DFT results

1. TaWTe4 (P-6m2): SCAN density of states N(E) averaged over approximately EF ± 0.2 eV 0.505 states/eV per atom
2. trigonal Pb2CdBr6 (lead cadmium bromide) (P3m1): rev-vdW-DF2 calculated Eg (direct) 2.191 eV
3. tetragonal tungsten silicide (I4/mmm), under biaxial strain of -3.6% in the (001) plane: LDA density of states N(E) averaged over approximately EF ± 0.2 eV 0.108 states/eV per atom, energy difference ΔE with respect to the unstrained lattice 64.48 meV/atom, mean in-plane stress σ∥ (positive = tensile) -22.56 GPa
4. zinc-blende germanium carbide: r2SCAN volumetric mass density 5.899 g/cm^3, average distance from each atom to its closest neighbor 1.978 Å, a 4.568 Å, min. NN distance for Ge 1.978 Å
5. 1T-TiSe2 (P-3m1), at 2 GPa: LDA volume per atom 19.1 Å^3/atom; vs experiment: TiSe2 (P-3m1) at ambient pressure: volume 21.60 Å³/atom (diffraction)
6. cubic Nb-Mo compound NbMo (Pm-3m): revTPSS (remark: without LO-TO splitting) maximum zone-center phonon frequency (no LO-TO splitting) 263 cm-1
7. GeSe, sheet, +0.8% biaxial strain in its plane: PBE ionization energy 4.42 eV
8. tetragonal Na4SSe (P4/mmm), under biaxial strain of +1% in the (001) plane: r2SCAN+D3(BJ) calculated bandgap energy 2.86 eV
9. rock-salt zinc monoxide (Fm-3m): LDA volume per atom 9.5 Å^3/atom; vs experiment: ZnO (P63mc): volume 11.90 Å³/atom (293 K, diffraction)
10. rhombohedral Ca3SbPO8 (R3m), lattice fixed to that of Ca3AsPO8: PBEsol average electron effective mass 0.46 m₀
11. zinc-blende indium monoantimonide, external pressure of 8 GPa: PBE volume per atom 31.5 Å^3/atom; vs experiment: InSb (F-43m) at ambient pressure: volume 33.85 Å³/atom (diffraction)
12. trigonal SnTiSe4 (tin titanium selenide) (P-3m1): PBE (remark: doubtful: it includes the strain energy of another functional's geometry) formation energy -0.46 eV atom⁻¹
13. cubic Sr2HfTiO6 (strontium hafnium titanium oxide) (Fm-3m): SevenNet-0 (machine-learned potential) volume per atom 13.2 Å^3/atom
14. orthorhombic Fe-Co-Pd-Cu compound FeCoPdCu (Pmmm): PBE density of states N(E) averaged over approximately EF ± 0.2 eV 0.797 states/eV per atom, ⟨vF⟩ 3.050 10⁵ m/s, spin polarisation in the vicinity of the Fermi level -66.40 %, largest single-site spin moment (m_max) 3.019 μB
15. LaYTe6 (lanthanum yttrium telluride), ultrathin sheet, biaxially strained in plane by +3%: PBEsol (remark: doubtful) density of states N(E) averaged over approximately EF ± 0.2 eV 0.318 states/eV per atom
16. monoclinic CuVTiO4 (copper vanadium titanium oxide) (C2/m): PBE+U magnetic moment 0.00 μB/atom